First-principles data

orthorhombic BaSr2InGaSn2 [Imm2] by DFT (r2SCAN) -> computed band-gap energy 0.00 eV
monoclinic In4GaAs3Sb2(010) slab [Cm], thickness t = 4.4 Å by DFT-PBEsol -> computed band-gap energy 1.27 eV
hexagonal Mg3ZnAl3Ge2 [P-62m] by DFT (LDA) -> computed band-gap energy 0.00 eV
SrZnBiH [P3m1], (11-20) surface, 11.2 Å film by hybrid DFT (HSE06) -> computed band-gap energy 1.71 eV
cubic V3Mo(110) slab [Fm-3m], thickness t = 4.2 Å by DFT-PBEsol -> computed band-gap energy 0.00 eV
rhombohedral CoPt3Se8 [R-3m] by HISS -> computed band-gap energy 0.00 eV
hexagonal BaZnSi [P63/mmc] by DFT (r2SCAN) -> computed band-gap energy 0.00 eV
orthorhombic MgIrZn2 [Fmmm] by WC -> computed band-gap energy 0.00 eV
K2MgSnTe4 [I-42m], (100) surface, 8.6 Å film by hybrid DFT (HSE06) -> computed band-gap energy 2.33 eV
monoclinic V3Nb2Cr2 [C2/m] by DFT-PBEsol -> computed band-gap energy 0.00 eV
tetragonal Ir3Pt(110) slab [P4/mmm], thickness t = 5.8 Å by DFT-PBEsol -> computed band-gap energy 0.00 eV
tetragonal RhAuIn4(101) slab [P4/mmm], thickness t = 14.8 Å by HSEsol -> computed band-gap energy 0.00 eV
NiCuSn2 [P-3m1], (10-10) surface, 13.9 Å film by DFT (r2SCAN) -> computed band-gap energy 0.00 eV
Nb3S [Pm-3n] by hybrid DFT (HSE06) -> computed band-gap energy 0.00 eV
monoclinic CuNiO2(100) slab [C2/m], thickness t = 12.1 Å by DFT-PBEsol -> computed band-gap energy 0.00 eV; vs observed: CuNiO2 (phase not stated): band gap 2.4 eV (sol-gel film on p-Si)
tetragonal Sr2Zn3As2O2(100) slab [I4/mmm], thickness t = 8.1 Å by vdW-DF-C09 -> computed band-gap energy 0.53 eV
monoclinic Ca2AgAu3Si2S8 [P2] by SCAN+rVV10 -> computed band-gap energy 1.23 eV
tetragonal Hf5Mn4Ga(110) slab [P4/mmm], thickness t = 4.5 Å by BLYP -> computed band-gap energy 0.00 eV
tetragonal CdAs2 [I4122] by hybrid DFT (HSE06) -> computed band-gap energy 0.98 eV; vs observed: band gap 1.0 eV (298 K)
tetragonal Y2ZnAl(110) slab [P4/mmm], thickness t = 10.0 Å by hybrid DFT (HSE06) -> computed band-gap energy 0.00 eV
Ru5Rh [Cm], (010) surface, 5.4 Å film by hybrid DFT (HSE06) -> computed band-gap energy 0.00 eV
Ti2WAl [P4/mmm], (110) surface, 9.1 Å film by DFT (r2SCAN) -> computed band-gap energy 0.00 eV
monoclinic Ba2Ag2Sn(010) slab [C2/c], thickness t = 6.3 Å by DFT (r2SCAN) -> computed band-gap energy 0.00 eV
antiperovskite Sr3NSb [Pm-3m] by DFT (r2SCAN) -> computed band-gap energy 0.54 eV; vs observed: band gap 1.15 eV (powder, diffuse reflectance)